Calculated properties

## ordered Zr0.25Ti0.75O2 (Pmmm, no. 47)
r2SCAN meta-GGA results
calculated smallest direct gap: 2.226 eV

## AlBN2 (Pmm2, no. 25)
rSCAN results
calculated smallest direct gap: 3.265 eV

## CuP2 (copper phosphide) (P21/c, no. 14)
HSE06+D3(BJ) results
calculated smallest direct gap: 1.541 eV

## SrCa2MgSi2 (strontium calcium magnesium silicide) (Pmn21, no. 31)
PBE0 results
remark: doubtful: the step to a band edge, which was taken from another method's bands, may not hold here
calculated smallest direct gap: 1.329 eV

## NaMgLaMoO6 (F-43m, no. 216)
HSE06@PBE results
calculated smallest direct gap: 3.799 eV

## Ge4S2SeTe (Pm), -1% biaxial strain in the (001) plane
rev-vdW-DF2 results
calculated smallest direct gap: 0.187 eV

## ordered InP0.5As0.5 (P3m1, no. 156), -1% uniaxial strain along [0001]
GW (G₀W₀@PBE) results
calculated smallest direct gap: 0.656 eV

## Bi3Se4Br (C2/m, no. 12)
HSE06@PBE results
calculated smallest direct gap: 1.535 eV

## K2TaNbO6 (potassium tantalum niobium oxide) (P4/mmm, no. 123), +2.4% shear strain between [100] and [001]
DFT (PBEsol) results
calculated smallest direct gap: 1.933 eV

## ordered Mg0.25Zn0.75O (P-4m2, no. 115), +4.5% uniaxial strain along [110]
PBE0+D3(BJ) results
calculated smallest direct gap: 3.569 eV
experimental value: Mg0.25Zn0.75O (alloy, wurtzite, P63mc): band gap 3.8 eV (film, 300 K, optical absorption)

## ordered HfS0.5Se1.5 (Cm, no. 8)
DFT (PBE) results
calculated smallest direct gap: 0.614 eV
experimental value: HfS0.5Se1.5 (alloy, P-3m1): band gap 1.35 eV (300 K, optical absorption edge)

## RuTe2 (Pa-3), +3% biaxial strain in the (001) plane, other dimensions held
B3LYP results
calculated smallest direct gap: 1.466 eV

## α-quartz GeO2 (P3121)
B3LYP results
calculated smallest direct gap: 5.648 eV
experimental value: band gap 6.6 eV (hexagonal, quartz type)

## Sr3ZrHf2O9 (P4/mmm)
WC results
calculated smallest direct gap: 3.744 eV

## BaSiN2 (R3m, no. 160), on the lattice of PbSiN2
HSE06@PBE results
calculated smallest direct gap: 1.613 eV
experimental value: unstrained BaSiN2 (Cmce): band gap 4.1 eV (powder, diffuse reflectance)

## B6P (R-3m), +1% uniaxial strain along [0001], other dimensions held
HSE06 hybrid DFT results
calculated smallest direct gap: 3.503 eV

## ordered Mg0.5Cd0.5Cl2, atomically thin sheet
r2SCAN meta-GGA results
calculated smallest direct gap: 4.876 eV

## cubic BaTiO3
HSE06 hybrid DFT results
calculated smallest direct gap: 3.192 eV
experimental value: band gap 3.41 eV (thermal gap from high-temperature equilibrium conductivity (above 600 C), conductivity minimum vs PO2)

## W2SSe3 (P-6m2)
GFN1-xTB (tight binding) results
calculated smallest direct gap: 1.156 eV

## 4H-SnS2 (P63mc)
GW (G₀W₀@LDA) results
calculated smallest direct gap: 2.218 eV
experimental value: SnS2 (CdI2 type (C6), P-3m1): smallest direct gap 2.88 eV (direct transition, optical absorption)

## ordered Sn0.5Si0.5O2 (F-43m, no. 216)
GW (G₀W₀@LDA) results
calculated smallest direct gap: 6.240 eV

## 2H-AlN, +2% uniaxial strain along [11-20]
B3PW91 results
calculated smallest direct gap: 5.894 eV
experimental value: unstrained AlN (adamantine, P63mc): band gap 6.2 eV (300 K)

## wurtzite CdTe (P63mc)
DFT-LDA results
calculated smallest direct gap: 0.755 eV
experimental value: CdTe (wurtzite, P63mc): band gap 1.53 eV (nanostructure, micro-photoluminescence)

## Pb2O3 (P21/c)
DFT (PBE) results
calculated smallest direct gap: 1.185 eV

## wurtzite MgS
DFT-LDA results
calculated smallest direct gap: 3.065 eV

## ordered In0.5Al0.5N (P3m1, no. 156)
DFT (PBEsol) results
calculated smallest direct gap: 0.631 eV
experimental value: In0.5Al0.5N (alloy, wurtzite, P63mc): optical gap 2.56 eV (film, sputtered on sapphire, degenerate n-type 10^20-10^21 cm-3, Burstein-Moss shifted)

## Ba3In2O6 (barium indium oxide) (I4/mmm, no. 139), -2.4% uniaxial strain along [001]
HSE06 hybrid DFT results
calculated smallest direct gap: 2.712 eV

## HfWO5 (Pm), +4.5% biaxial strain in the (100) plane, other dimensions held
DFT (PBEsol) results
remark: doubtful: the gap is so narrow that the bands may be crossed or inverted
calculated smallest direct gap: 0.256 eV

## CuBr (copper bromide), atomically thin sheet
r2SCAN meta-GGA results
calculated smallest direct gap: 2.105 eV

## Tl3PBr6 (Fm-3m, no. 225), at 1.5 GPa
PW91 results
calculated smallest direct gap: 0.263 eV

## Ge2SSe, sheet, -2% biaxial strain in its plane
HSE06@PBE results
calculated smallest direct gap: 1.328 eV

## ordered SnS1.25Se0.75 (P3m1, no. 156), -3% biaxial strain in the (0001) plane
B3LYP results
calculated smallest direct gap: 1.685 eV
experimental value: unstrained SnS1.25Se0.75 (alloy, P-3m1): optical gap 1.71 eV (300 K, piezoreflectance)